Crystal  Space group  Case  Method  Remark  Magnetization M [μB per atom]  lab value
TaTiV₂O₈  Cm  (001)-plane biaxial strain: -3%  PBEsol0  -  0.2  -
EuIn₂Ir₄Ge₄  I-42m  -  PBE+U  -  0.0  -
MnPtGa  P6₃/mmc  under uniaxial strain of -0.5% in the [1-100] direction  DFT (PBEsol)  -  1.1  unstrained MnPtGa (Ni2In type, P63/mmc): saturation moment per atom = 0.8767 μB (powder, 4 K, VSM magnetometry)
Fe₂SnBiO₆  R3  -  PBE+U  -  0.1  -
RbCuScN₂  P-4m2  -  DFT (PBE)  -  0.1  -
MgNiO2  R-3m  +2.4% biaxial strain in the (0001) plane  DFT (PBEsol)  -  0.0  -
Bi₂RuAlO₆  Fm-3m  -  r2SCAN meta-GGA  doubtful  0.1  -
Sr₈V₃Rh₂  P-4m2  -  DFT (PBE)  -  0.0  -
ZnMn₂Te₄  Fd-3m  +1.5% biaxial (111) strain at constant perpendicular cell length  DFT (PBE)  -  1.1  -
LiLa₂FeO₆  R-3  (0001)-plane biaxial strain: +1.2%  HSE06 hybrid DFT  -  0.3  -
MnPTe3  C2  -  DFT-LDA  -  0.0  -
Fe₃TlSe₃  P6₃/m  using the Fe₃TlTe₃ cell parameters  DFT (PBE)  -  0.9  -
YVZr₂  P3m1  using the YHfZr₂ cell parameters  r2SCAN meta-GGA  -  0.6  -
MgBNi₃  Pm-3m  using the MgCNi₃ cell parameters  DFT (PBE)  -  0.0  -
Mg₄ReN₄  P-43m  -  DFT-LDA  -  0.0  -
RbCuAlN₂  P-4m2  -  DFT (PBE)  -  0.1  -